{"compound": "CrTaO4 (chromium tantalum oxide)", "space_group": "P2/c", "method": "r2SCAN+U", "B0 [GPa]": 224, "lab value": "CrTaO4 (alloy, P42/mnm): bulk modulus 181 GPa"}
{"compound": "Al3O3(PO4)", "space_group": "R3m", "method": "r²SCAN", "modulus of rigidity (G) [GPa]": 96, "modulus of elasticity [GPa]": 246}
{"compound": "CaMgN", "space_group": "C2/m", "method": "r²SCAN", "mass per unit volume [g/cm^3]": 2.24, "decomposition energy (negative if stable) [meV per atom]": 63, "E_coh [eV atom⁻¹]": 3.65, "N(EF) [per eV per atom]": 0.26}
{"compound": "TlCuTiS3 (thallium copper titanium sulfide)", "space_group": "Cmcm", "system": "(010) slab", "method": "r²SCAN", "ionization potential [eV]": 4.05}